DFT results

Q: What does HSE06 hybrid DFT give for Ge9N8Se2S4 (Pma2)?
A: The calculated E_gap is 3.12 eV.

Q: What does r2SCAN with spin-orbit coupling give for ZrIrSb (F-43m)?
A: The bandgap computed using r2SCAN with SOC is 1.51 eV.
In experiments on it, the optical gap is 1.9 eV (diffuse reflectance).

Task: estimate the r2SCAN+rVV10 result for In2CdCl6 (P312).
Answer: E_f -1.33 eV/atom

Task: estimate the r2SCAN+rVV10 result for AcBiBr6 (P-6).
Answer: min. optical phonon freq. -48 cm^-1 and maximum vibrational wavenumber 162 cm^-1

Q: What does r2SCAN meta-GGA give for lithium peroxide (Li2O2) (Pnnm)?
A: The crystallographic density Dx is 2.15 g cm⁻³, the E_hull (compound itself excluded from the hull) is 34 meV atom⁻¹ and the E_coh is 3.70 eV/atom.
Experimentally, Li2O2 (hexagonal, P63/mmc) has a density of 2.31 g/cm³ (298 K).

Task: estimate the r2SCAN meta-GGA result for lithium nitrate (LiNO3) (R-3c).
Answer: total magnetic moment per atom 0.00 Bohr magnetons per atom

Task: estimate the r2SCAN meta-GGA result for A15 HgTi3.
Answer: volume-normalized absorption cross-section of a small spherical particle in water, averaged over λ = 700–1350 nm 3.5 μm² per μm³ and volume-normalized absorption cross-section of a small spherical particle in water, averaged over λ = 400–700 nm 18.9 μm² per μm³

Task: estimate the isotropic Eliashberg theory in PBEsol result for Be2PdLi (Fm-3m).
Answer: isotropic Eliashberg Tc 3.5 K

Task: estimate the DFT (PBEsol) result for lithium tetrahydroberyllate (Li2BeH4) (Pna21).
Answer: total magnetic moment per atom 0.00 Bohr magnetons per atom

Task: estimate the anisotropic Eliashberg theory in PBEsol result for Pd2MgYAs2 (P63/mmc).
Answer: superconducting critical temperature Tc (anisotropic Migdal–Eliashberg) 3.4 K

Q: What does r2SCAN meta-GGA give for Ca2LiSi2 (P4/mbm)?
A: The r2SCAN logarithmically averaged phonon energy ħω_log is 19.9 meV and the λ⟨ω²⟩ (r2SCAN) is 119 meV².

Q: What does r2SCAN meta-GGA give for La4Ti3O12 (R-3)?
A: The high-frequency dielectric constant is 5.50, the frequency of the softest optical mode at the Brillouin-zone center is 86 cm^-1, the maximum zone-center phonon frequency with LO-TO splitting is 756 cm^-1, the ω_min of the polar optical modes is 94 cm^-1 and the static birefringence Δn(0) is 1.10.